DFT results

[r²SCAN] Sr2(CO3)(SO3) (Pm): computed band gap = 5.2 eV
[r2SCAN+U] chromium oxide (Cr8O21) (P1), element: Li: computed band gap once filled with Li = 1.21 eV
[r²SCAN] Ti5GeTe2 (I4/mcm): energy of formation = -0.6 eV per atom
[GGA-PBE] LaIr3 intermetallic (R-3m): density = 15.79 g/cm³, cohesive energy = 7.08 eV/atom, states at Fermi level = 0.93 per eV per atom
[GGA-PBE] rubidium platinum phosphide (Rb2PtP2) (Cmcm): density = 4.74 g/cm³, energy above competing phases = -105 meV/atom, cohesive energy = 3.35 eV/atom
[r2SCAN+rVV10] cesium silver cadmium oxide (CsAgCdO2) (P2/c): energy of formation = -1.0 eV per atom
[r²SCAN] pyrite-type nickel diselenide (Pa-3): computed least direct gap = 0.69 eV
[r2SCAN+rVV10] rubidium copper oxide (RbCuO) (Cmcm): volume = 23 Å³ per atom [experiment: RbCuO (I4/m): volume = 22.12 Å³/atom (diffraction)]
[r2SCAN+U] beryllium iron oxide (Be6Fe2O9) (Cm): energy of formation = -2.5 eV per atom
[r²SCAN] Mn6CuSb6 (P-62m): net moment = 1.8 μB per atom
[r²SCAN] lithium magnesium fluoride (Li2MgF4) (Imma), metal: Li: reduction limit against Li = 0.59 V, capacity for Li of the first step of reduction = 469 mAh/g, oxidation limit against Li = 6.34 V, capacity for Li of the first step of oxidation = 469 mAh/g
[HSE] cesium tetrafluoroborate (I4_1/amd): computed least direct gap = 10.40 eV